Calculated properties

As measured, SiC (F-43m) has a smallest direct gap of 5.8 eV (3C, X5v-X1c critical point transition, assigned with band calculation, reflectivity).
Q: What does TPSS give for 3C-SiC (F-43m)?
A: The theoretical smallest valence-to-conduction band gap at the same k-point is 4.477 eV.

Q: What does r2SCAN give for a 2D form of tetragonal ordered Sn<sub>0.5</sub>Ge<sub>0.5</sub>S<sub>2</sub> (I4<sub>1</sub>/a) (number of layers: 3)?
A: The electron affinity χ is 4.58 eV.

Q: What does PBEsol+D3(BJ) give for bromine on the sulfur site in Janus SnSSe (P3m1) (on 1 of 9 sublattice sites) (remark: doubtful: it includes the strain energy of another functional's geometry)?
A: The ΔE<sub>sub</sub> is -0.24 eV.

Task: estimate the r2SCANh result for barium on the potassium site (6-fold site) in orthorhombic Br2 K2 O1 Rb2 (Imm2) (dopant: Ba, 25%) (remark: doubtful).
Answer: theoretical largest energy gap near the Fermi level 1.439 eV, net spin magnetization integrated over the cell 0.250 Bohr magnetons and largest on-site spin moment 0.022 Bohr magnetons

Q: What does r2SCAN give for the (11-20) face of trigonal Ge2 Si3 Sn1 (P3m1) (slab thickness 6.0 Å, H-passivated)?
A: The centre-to-centre vertical distance between the film's highest and lowest atoms other than hydrogen is 4.258 Å and the closest contact distance among atoms other than hydrogen is 2.339 Å.

Q: What does rSCAN give for lead on the bismuth site in hexagonal Bi2 O9 Si3 (P6<sub>3</sub>/m) (on 1 of 4 sublattice sites)?
A: The largest on-site spin moment is 0.234 Bohr magnetons.

Q: What does r2SCAN give for orthorhombic ordered Hf<sub>0.5</sub>Zr<sub>0.5</sub>TaSi<sub>2</sub> (Pmm2)?
A: The length of lattice vector a is 3.041 Å, the unit-cell parameter b is 8.506 Å and the length of lattice vector c is 5.220 Å.

Task: estimate the r2SCAN result for the (10-10) face of trigonal Al1 K1 Mo2 O8 (P-3m1) (slab thickness = 4.9 Å) (remark: doubtful: it includes the strain energy of another functional's geometry).
Answer: specific surface energy 2.16 J m-2

Q: What does LDA give for a sheet of GeBi2Te4 (R3m) (1 layer) (remark: doubtful)?
A: The electron affinity χ is 4.47 eV.

Measurements on WS2 (R3m) find an optical gap of 2.0 eV (nanostructure, 1 layer, 295 K, photoluminescence).
Q: What does HSE06 give for a 2D form of rhombohedral WS<sub>2</sub> (1L)?
A: The theoretical band gap is 2.42 eV.

Experiment gives Ti (P63/mmc) a work function of 4.33 eV (clean surface in vacuum).
Q: What does PBE give for the (11-20) surface of α-Ti (P63/mmc) (5.9 Å film)?
A: The work function Φ is 3.17 eV.

Task: estimate the MACE-MPA-0+D3(BJ) (machine-learned potential) result for the (010) surface of Cu2GeSe3 (Cc) (6.0 Å film).
Answer: specific surface energy 0.58 J m-2